First-principles data

With LDA, we obtain for Tl2MnSnS4 (I-42m, No. 121) a magnetization M of 0.00 μ_B/atom. With HSE06, we obtain for Mg3NiO4 (Pm-3m, No. 221) (uniaxial strain ∥ [110]: +1.5%) a magnetization M of 0.00 μ_B/atom. With rMS-RPBEl, we obtain for CrRh4 (I4/m, No. 87) a magnetization M of 0.37 μ_B/atom. Calculations on Mg2LaGdSc4Pt4 (C2/m, No. 12) with HSE06 yield a magnetization M of 0.63 μ_B/atom. With mTASK, we obtain for Cr2FeAl (Pmmm, No. 47) (remark: doubtful) a magnetization M of 0.54 μ_B/atom. With r2SCAN, we obtain for NbNiSi2 (P4/nmm, No. 129) a magnetization M of 0.14 μ_B/atom. Calculations on Fe2Rh6AlGa3 (I4mm, No. 107) with HSE06 yield a magnetization M of 0.78 μ_B/atom. With HSE06, we obtain for Ni3SeO5 (R3, No. 146) (remark: doubtful: the run may have ended in a false, metastable or unconverged electronic or spin state) a magnetization M of 0.22 μ_B/atom. Calculations on ordered Mg0.5Zn1.5Ni (P6/mmm, No. 191) (at the lattice parameters of MgPd2Zn3) with rev-vdW-DF2 yield a magnetization M of 0.00 μ_B/atom. With LDA, we obtain for CoCu2 (P-3m1, No. 164) a magnetization M of 0.45 μ_B/atom. Calculations on MnCo2Al (Fm-3m, No. 225) (under biaxial strain of +1.6% in the (001) plane) with r2SCAN yield a magnetization M of 1.05 μ_B/atom. Experiment gives MnCo2Al (Fm-3m) a net moment of 1 μB/atom (at 4.2 K, by magnetometry, on a polycrystal). Calculations on BaSrCaFeO5 (Imm2) (at 8 GPa) with MVS (remark: doubtful) yield a magnetization M of 0.44 μ_B/atom.